First-principles data

crystal & space group & experiment & method & mean atomic volume [Å3/atom] \\
\hline
Ag2Hg2I3 & C2/m & - & r2SCAN+rVV10 & 35.2 \\
Fe6O5F7 & P1 & - & r2SCAN+U & 11.2 \\
potassium permanganate & Pnma & volume = 16.20 Å³/atom (diffraction) & DFT (r2SCAN) & 15.7 \\
Fr2NbBr5Cl & I4mm & - & r2SCAN+rVV10 & 34.7 \\
Rh2PtB2 & Cc & - & DFT (r2SCAN) & 11.4 \\
LaZnSbO & P4/nmm & - & DFT (r2SCAN) & 21.4 \\
MgAgSn2 & P4/mmm & - & DFT (r2SCAN) & 22.5 \\
Ni9Zn2Sb & P4/mmm & - & DFT (r2SCAN) & 11.5 \\